{"compound": "Cu2 F6 Fe1", "space_group": "P2_1/c, no. 14", "method": "r2SCAN+U", "theoretical bandgap [eV]": 0.49}
{"compound": "Co1 O4 Te1", "space_group": "I4_1md, no. 109", "experiment": "Co1 O4 Te1 (dirutile-type monoclinic, P21/c): band gap 2.42 eV (optical absorption spectroscopy)", "method": "r2SCAN+U", "theoretical bandgap [eV]": 0.00}
{"compound": "Ge4 Pd2 Sr1", "space_group": "C2/m, no. 12", "method": "r2SCAN", "theoretical bandgap [eV]": 0.00}
{"compound": "F1 Mn1 Mo1 Na1 O4", "space_group": "C2/c, no. 15", "method": "HSE06", "theoretical bandgap [eV]": 3.24}
{"compound": "Ca1 Ge1 Sr1", "space_group": "Pnma, no. 62", "method": "HSE06", "theoretical bandgap [eV]": 0.87}
{"compound": "Cu6 Lu1 O8", "space_group": "Pm-3, no. 200", "method": "r2SCAN+U", "theoretical bandgap [eV]": 0.00}
{"compound": "Au1 Cl6 V1", "space_group": "P2_1/c, no. 14", "method": "r2SCAN+U+rVV10", "theoretical bandgap [eV]": 1.11}
{"compound": "Bi1 O4 V1", "space_group": "Ama2, no. 40", "method": "r2SCANh", "theoretical bandgap [eV]": 3.99}
{"compound": "Fe2 Ru3 Si1", "space_group": "P-3m1, no. 164", "method": "r2SCAN", "theoretical bandgap [eV]": 0.00}
{"compound": "Ca1 Mo1 O3", "space_group": "P-1, no. 2", "method": "HSE06", "theoretical bandgap [eV]": 1.15}
{"compound": "N1 O2 Sc1 Zr1", "space_group": "Ibca, no. 73", "method": "HSE06", "theoretical bandgap [eV]": 3.58}
{"compound": "As2 O8 Rb3 Y1", "space_group": "P-3m1, no. 164", "method": "DD-RSH-CAM with spin-orbit coupling", "theoretical bandgap [eV]": 8.24}
{"compound": "MnGeO4", "space_group": "Pmma", "method": "HSE06", "theoretical bandgap [eV]": 1.90}
{"compound": "PbHfO4", "space_group": "P2/c", "method": "r2SCAN", "theoretical bandgap [eV]": 2.28}
{"compound": "As1 O6 Sc3", "space_group": "P2_1/c, no. 14", "method": "r2SCAN+rVV10", "theoretical bandgap [eV]": 3.14}
{"compound": "Er1 H1 O1 Se1", "space_group": "P2_1/c, no. 14", "method": "r2SCAN+rVV10", "remark": "4f levels left out", "theoretical bandgap [eV]": 3.17}
{"compound": "Fe1 Li1 O4", "space_group": "P4_2/n, no. 86", "method": "HSE06", "theoretical bandgap [eV]": 3.21}
{"compound": "As3 Mo1 Ni3", "space_group": "Pmmn, no. 59", "method": "r2SCAN+rVV10", "theoretical bandgap [eV]": 0.00}
{"compound": "S5 Ta1 W1", "space_group": "Pc, no. 7", "system": "spin-paired calculation", "method": "r2SCAN+rVV10", "theoretical bandgap [eV]": 0.49}
{"compound": "F7 Fe1 Ni2", "space_group": "P4/mmm, no. 123", "method": "r2SCAN+U", "theoretical bandgap [eV]": 2.63}
{"compound": "Mg1 Sb4 Te4", "space_group": "R3m, no. 160", "method": "r2SCAN+rVV10", "theoretical bandgap [eV]": 0.25}
{"compound": "Bi1 S2 Te1", "space_group": "R3m, no. 160", "system": "spin-paired calculation", "method": "r2SCAN+rVV10", "theoretical bandgap [eV]": 0.68}
{"compound": "Al2 Ge2 O7", "space_group": "P-1, no. 2", "method": "HSE06", "theoretical bandgap [eV]": 5.52}
{"compound": "In1 N3 Si1 Sn1", "space_group": "P6_3, no. 173", "method": "r2SCAN+rVV10", "theoretical bandgap [eV]": 2.42}
{"compound": "Al2 Mo1 O6", "space_group": "P2_1/c, no. 14", "method": "r2SCAN", "theoretical bandgap [eV]": 1.86}
{"compound": "Mg1 Se3 Zr1", "space_group": "Imma, no. 74", "method": "r2SCAN+rVV10", "theoretical bandgap [eV]": 1.11}
{"compound": "Ca2 O5 Pd2", "space_group": "R-3m, no. 166", "method": "r2SCAN", "theoretical bandgap [eV]": 0.00}
{"compound": "Ge3 La3 Sc1", "space_group": "P2_1/c, no. 14", "method": "r2SCAN", "theoretical bandgap [eV]": 0.00}
{"compound": "In1 Mg1 Se2", "space_group": "I4/mmm, no. 139", "system": "spin-paired calculation", "method": "r2SCAN+rVV10", "theoretical bandgap [eV]": 0.00}
{"compound": "Ba3 H2 O6 Ti3", "space_group": "Cmcm, no. 63", "method": "r2SCAN", "theoretical bandgap [eV]": 0.00}
{"compound": "Mg1 O3 Si1", "space_group": "R32, no. 155", "experiment": "Mg1 O3 Si1 (enstatite, Pbca): band gap 8.8 eV (300 K, normal-incidence specular reflectance)", "method": "r2SCAN", "theoretical bandgap [eV]": 6.11}
{"compound": "Ti2W10Re3Mn", "space_group": "R-3m", "method": "r2SCAN", "theoretical bandgap [eV]": 0.00}